{"formula": "Ti4CN3", "sg": "P-3m1, #164", "xc": "DFT (PBEsol)", "remark": "without LO-TO splitting", "ω_max(Γ) [1/cm]": 742}
{"formula": "W2MoSi2C5", "sg": "P3m1, #156", "xc": "SevenNet-l3i5 (machine-learned potential)", "remark": "without LO-TO splitting", "ω_max(Γ) [1/cm]": 901}
{"formula": "1T-ZrTe2", "sg": "P-3m1", "xc": "BEEF-vdW", "remark": "without LO-TO splitting", "ω_max(Γ) [1/cm]": 203}
{"formula": "ScBi3Se4Te2", "sg": "Cm, #8", "xc": "rVV10", "remark": "without LO-TO splitting", "ω_max(Γ) [1/cm]": 209}
{"formula": "InAl5As3Sb3", "sg": "P3m1, #156", "xc": "r2SCAN meta-GGA", "remark": "without LO-TO splitting", "ω_max(Γ) [1/cm]": 372}
{"formula": "CaRh2GaSi", "sg": "I4mm, #107", "xc": "DFT (PBEsol)", "remark": "without LO-TO splitting", "ω_max(Γ) [1/cm]": 377}
{"formula": "Ca2SeTe", "sg": "P4/mmm", "xc": "DFT (PBEsol)", "remark": "without LO-TO splitting", "ω_max(Γ) [1/cm]": 215}
{"formula": "Sr3Sc2O5S", "sg": "P4/mmm, #123", "case": "+2.25% biaxial strain in the (001) plane, other dimensions held", "xc": "r2SCAN meta-GGA", "remark": "without LO-TO splitting", "ω_max(Γ) [1/cm]": 734}
{"formula": "Ca2MgS3", "sg": "P-3m1, #164", "xc": "vdW-DF3-opt2", "remark": "without LO-TO splitting", "ω_max(Γ) [1/cm]": 343}
{"formula": "Ni3Zn", "sg": "P4/mmm, #123", "xc": "MACE-MPA-0 (machine-learned potential)", "remark": "without LO-TO splitting", "ω_max(Γ) [1/cm]": 259}
{"formula": "In4Ga2As3Sb3", "sg": "P3m1, #156", "xc": "PET-OMat-S (machine-learned potential)", "remark": "without LO-TO splitting", "ω_max(Γ) [1/cm]": 227}
{"formula": "In6As5N", "sg": "P31m", "xc": "CHGNet 0.3.0+D3(BJ) (machine-learned potential)", "remark": "without LO-TO splitting", "ω_max(Γ) [1/cm]": 345}
{"formula": "ZnYAl4", "sg": "Immm, #71", "xc": "SevenNet-l3i5 (machine-learned potential)", "remark": "without LO-TO splitting", "ω_max(Γ) [1/cm]": 325}
{"formula": "ZnHgO2", "sg": "R-3m", "xc": "DFT (PBEsol)", "remark": "without LO-TO splitting", "ω_max(Γ) [1/cm]": 642}
{"formula": "MgNiCuSn", "sg": "F-43m, #216", "xc": "BEEF-vdW", "remark": "without LO-TO splitting", "ω_max(Γ) [1/cm]": 245}
{"formula": "YCo", "sg": "Cmcm, #63", "case": "on the lattice of YGe", "xc": "r2SCAN meta-GGA", "remark": "without LO-TO splitting", "ω_max(Γ) [1/cm]": 285}
{"formula": "Cu3Te2", "sg": "P-3m1, #164", "xc": "HSE06 hybrid DFT", "remark": "without LO-TO splitting", "ω_max(Γ) [1/cm]": 171}
{"formula": "InAl5As6", "sg": "C222, #21", "xc": "HSE06 hybrid DFT", "remark": "without LO-TO splitting", "ω_max(Γ) [1/cm]": 387}
{"formula": "ordered MgS0.2Se0.2Te0.6", "sg": "R3m, #160", "xc": "DFT (PBEsol)", "remark": "without LO-TO splitting", "ω_max(Γ) [1/cm]": 364}
{"formula": "Ti3MoRu2", "sg": "P4/mmm, #123", "case": "on the lattice of Zr3MoRu2", "xc": "r2SCAN meta-GGA", "remark": "without LO-TO splitting", "ω_max(Γ) [1/cm]": 281}
{"formula": "Ba2RuRhPb2", "sg": "P-4m2, #115", "xc": "BEEF-vdW", "remark": "without LO-TO splitting", "ω_max(Γ) [1/cm]": 148}
{"formula": "lead orthogermanate", "sg": "P1, #1", "xc": "r2SCAN+rVV10", "remark": "without LO-TO splitting", "ω_max(Γ) [1/cm]": 720}
{"formula": "Ru3Cu2Al5", "sg": "P4/mmm, #123", "xc": "DFT (PBEsol)", "remark": "without LO-TO splitting", "ω_max(Γ) [1/cm]": 350}
{"formula": "Tl2HgSiSe4", "sg": "I-42m, #121", "case": "+2.4% shear strain between [110] and [001]", "xc": "HSE06 hybrid DFT", "remark": "without LO-TO splitting", "ω_max(Γ) [1/cm]": 408}
{"formula": "indium(III) antimonide-IV", "sg": "Cmcm, #63", "xc": "DFT (PBEsol)", "remark": "without LO-TO splitting", "ω_max(Γ) [1/cm]": 134, "measured": "InSb (zincblende, F-43m): highest zone-centre phonon 179.6 cm⁻¹ (300 K, polarized micro-Raman)"}
{"formula": "Zr2SnSSe5", "sg": "P3m1", "xc": "r2SCAN+D3(BJ)", "remark": "without LO-TO splitting", "ω_max(Γ) [1/cm]": 312}
{"formula": "YSc2GaN", "sg": "P4/mmm, #123", "xc": "SevenNet-l3i5 (machine-learned potential)", "remark": "without LO-TO splitting", "ω_max(Γ) [1/cm]": 415}
{"formula": "RbScO2", "sg": "P63/mmc, #194", "case": "at 3 GPa", "xc": "HSE06 hybrid DFT", "remark": "without LO-TO splitting", "ω_max(Γ) [1/cm]": 624}
{"formula": "BaVN3", "sg": "Cmcm, #63", "xc": "DFT (PBEsol)", "remark": "without LO-TO splitting", "ω_max(Γ) [1/cm]": 1196}
{"formula": "BiVO4", "sg": "Pbcn", "xc": "r2SCAN+D3(BJ)", "remark": "without LO-TO splitting", "ω_max(Γ) [1/cm]": 894, "measured": "BiVO4 (monoclinic, C2/c): highest zone-centre phonon 825 cm⁻¹ (powder, Raman spectroscopy)"}
{"formula": "WPtCu", "sg": "P4/nmm, #129", "case": "-2% biaxial strain in the (110) plane", "xc": "r2SCAN meta-GGA", "remark": "without LO-TO splitting", "ω_max(Γ) [1/cm]": 247}
{"formula": "ordered NbAs0.5P0.5", "sg": "Pc, #7", "case": "+3.6% shear strain between [100] and [010]", "xc": "r2SCAN meta-GGA", "remark": "without LO-TO splitting", "ω_max(Γ) [1/cm]": 366}